At the HSE06 level, the (1 0 0) surface plane of Co1 Sc1 Zr2 [Pnma, no. 62] (12.3 Å thick film) shows a vacuum work function of 3.47 eV.
At the rVV10 level, a 2D sheet of Br3 Pu1 [Cmcm, no. 63] (2 ML) (remark: doubtful) shows a N(E) within ~0.2 eV of E$_{F}$ of 1.374 states/eV per atom and a DOS spin polarization near E$_{F}$ of 100 %.
At the r²SCAN level, Pd-site In in Ba8 Cu1 Pd3 [R-3m, no. 166] (1 out of 6) shows a lattice parameter a of 9.413 Å, a c of 22.79 Å, an avg. dopant–NN distance (6 neighbors) of 3.388 Å and a ΔV$_{atom}$/V$_{atom}$ of 3.706 %.
According to r²SCAN, the (0 0 1) surface plane of Co1 Ga5 Ir6 [Immm, no. 71] (19.1 Å thick film) has a total magnetic moment per atom of 0.24 Bohr magnetons per atom.
At the PBEsol level, Ge3 O8 V1 [Immm, no. 71] shows a strong-absorption onset (α = 10 μm⁻¹) of 2.517 eV, a reflectivity at 589 nm of 21.74 %, a n at 589 nm of 2.746, an extinction coefficient at 589 nm of 0.043, a n at 193 nm of 2.312 and an extinction coefficient at 193 nm of 1.018.
According to DD-r2SCANH, As-site C (site 1 of 2) in As1 Ca1 Se3 [P1, no. 1] (1 out of 6) (remark: doubtful) has a calculated largest energy gap near the Fermi level of 0.962 eV and a calculated E$_{LUMO}$ − E$_{HOMO}$ of 0.962 eV.
According to DD-r2SCANH, ε-MoO$_{3}$ has a calculated largest energy gap near the Fermi level of 3.612 eV and a calculated E$_{LUMO}$ − E$_{HOMO}$ of 3.612 eV. In the lab, MoO3 (orthorhombic alpha-MoO3, Pnma) shows a band gap of 3.2 eV.
According to HISS+SOC, the (1 0 0) surface plane of Cd2 Te3 Zn1 [C2, no. 5] (13.5 Å thick film) has a calculated E$_{g}$ of 2.20 eV.
According to PBEsol, a neutral Co-on-Rh antisite in TaRhCoZn [I-4m2] (32-atom cell) has a N(E) within ~0.4 eV of E$_{F}$ of 0.428 states/eV per atom.
According to r²SCAN, a neutral O vacancy (3-fold site) in In6 O12 Re1 [R-3, no. 148] (38 atoms/cell) has a total spin magnetic moment of the cell of 3.97 μ_B.
According to TM, neutral O in an interstitial position in Ru3 Sc4 Si1 [P4/mmm, no. 123] (32 atoms/cell) has a N(E) within ~0.4 eV of E$_{F}$ of 0.502 states/eV per atom.
At the rev-vdW-DF2 level, PdBr2 [P42/mnm] shows a lattice parameter a of 6.191 Å and a c of 3.890 Å.